Calculated properties

Ni1 Ru5 (space group No. 187), at a pressure of 5 GPa by DFT-r2SCAN -> density of states within about 0.2 eV of the Fermi level 0.901 states/eV per atom
Hf1 Lu1 N1 (space group No. 187) by DFT (LDA) -> density of states within about 0.2 eV of the Fermi level 0.365 states/eV per atom
Fe1 Ni2 S4 (space group No. 12) by DFT-PBEsol (remark: doubtful: it relaxed to a cell whose proportions differ from the given one's by over 8%) -> density of states within about 0.2 eV of the Fermi level 0.725 states/eV per atom, spin polarisation near the Fermi level -18.06 %, largest spin moment on one atom 0.385 μB
Au1 V1 (space group No. 129), at a pressure of 16 GPa by DFT (LDA) -> density of states within about 0.2 eV of the Fermi level 1.217 states/eV per atom, mean Fermi velocity 2.379 10⁵ m/s, largest spin moment on one atom 0.000 μB
PrRuSi (space group P4/nmm), on the lattice of PrCoSi by MS-B86bl (remark: 4f moments left out) -> density of states within about 0.2 eV of the Fermi level 0.755 states/eV per atom, largest spin moment on one atom 0.000 μB; vs experiment: unstrained PrRuSi (P4/nmm): ordered moment 2.67 μB (for Pr, neutron diffraction)
Cu5 Ni1 Pt2 (space group No. 139), +2% (100) biaxial strain by AM05 (remark: doubtful: the average over energy may be far from the value at the Fermi level itself, and can even change the other way) -> density of states within about 0.2 eV of the Fermi level 0.756 states/eV per atom
ZrSn6 (space group Fm-3m) by DFT-PBEsol (remark: doubtful: the k-mesh, or the interpolation on it, may be too coarse) -> density of states within about 0.2 eV of the Fermi level 0.693 states/eV per atom
YTaAl4 (space group F-43m), on the lattice of ScTaAl4 by DFT-PBEsol -> density of states within about 0.2 eV of the Fermi level 0.310 states/eV per atom
HfCoZn (space group Cmcm), +1.5% uniaxial strain along [100], other dimensions held by DFT-r2SCAN -> density of states within about 0.2 eV of the Fermi level 0.494 states/eV per atom, energy relative to the unstrained cell 2.458 meV/atom, uniaxial stress, positive in tension 3.562 GPa
Ge1 In1 Sb1 (space group No. 166) by r²SCAN+SOC -> density of states within about 0.2 eV of the Fermi level 0.136 states/eV per atom
Nb2Co (space group I4/mcm), +3% biaxial strain in the (110) plane by AM05 -> density of states within about 0.2 eV of the Fermi level 0.912 states/eV per atom, energy relative to the unstrained cell 20.44 meV/atom, mean in-plane stress, positive in tension 6.964 GPa
Ga1 In1 S1 Se1 (space group No. 160), with the lattice vectors of ScInSSe by DFT-PBEsol -> density of states within about 0.2 eV of the Fermi level 0.133 states/eV per atom
In2 Mg1 Pt3 (space group No. 164) by rMS-RPBEl -> density of states within about 0.2 eV of the Fermi level 0.364 states/eV per atom
Al5 Ta1 Ti2 (space group No. 47) by DFT-HSE06 -> density of states within about 0.2 eV of the Fermi level 0.270 states/eV per atom, shear modulus (Hill average) 92.87 GPa, Young's modulus (Hill average) 224.7 GPa, Poisson's ratio (Hill average) 0.209, longitudinal speed of sound in a polycrystal 6.858 km/s, transverse speed of sound in a polycrystal 4.157 km/s
Ca1 Ge2 Zn2 (space group No. 12), with the lattice vectors of SrZn2Ge2 by HSE12s -> density of states within about 0.2 eV of the Fermi level 0.103 states/eV per atom
C2 Ge1 S1 Zr4 (space group No. 187) by DFT-HSE06 -> density of states within about 0.2 eV of the Fermi level 0.296 states/eV per atom
YScSi (space group P4/nmm) by DFT-r2SCAN -> density of states within about 0.2 eV of the Fermi level 0.766 states/eV per atom, Drude plasma energy (mean over directions) 2.337 eV, Drude plasma energy (in the basal plane) 2.259 eV, Drude plasma energy (along c) 2.486 eV, resistivity times mean free path, ρλ (mean over directions) 26.63 10⁻¹⁶ Ω m², resistivity times mean free path, ρλ (in the basal plane) 28.21 10⁻¹⁶ Ω m²
Ni3 S1 (space group No. 63), with the lattice vectors of Pd3S by DFT-HSE06 -> density of states within about 0.2 eV of the Fermi level 0.376 states/eV per atom
S1 Se2 Sn4 Te1 (space group No. 160), with the lattice vectors of Ge4SSe2Te by DFT-PBEsol (remark: doubtful: it relaxed to a cell whose proportions differ from the given one's by over 8%) -> density of states within about 0.2 eV of the Fermi level 0.107 states/eV per atom
ordered Hf0.5Ti0.5Se2 (space group No. 10), at a pressure of 2 GPa by HSE06+D3(BJ) -> density of states within about 0.2 eV of the Fermi level 0.067 states/eV per atom
Ag2 Co1 Ni3 (space group No. 10), with the lattice vectors of CoNi3Cu2 by DFT (LDA) -> density of states within about 0.2 eV of the Fermi level 1.024 states/eV per atom, spin polarisation near the Fermi level -67.67 %, largest spin moment on one atom 1.618 μB
Cu1 O1 Pd1 Sb1 (space group No. 129), with the lattice vectors of PdCuAsO by DFT-HSE06 -> density of states within about 0.2 eV of the Fermi level 0.299 states/eV per atom
Ni2 Y1 Zn1 (space group No. 194) by DFT-HSE06 -> density of states within about 0.2 eV of the Fermi level 0.420 states/eV per atom
HfNb3P4 (space group Pm-3m) by DFT (LDA) (remark: doubtful) -> density of states within about 0.2 eV of the Fermi level 0.738 states/eV per atom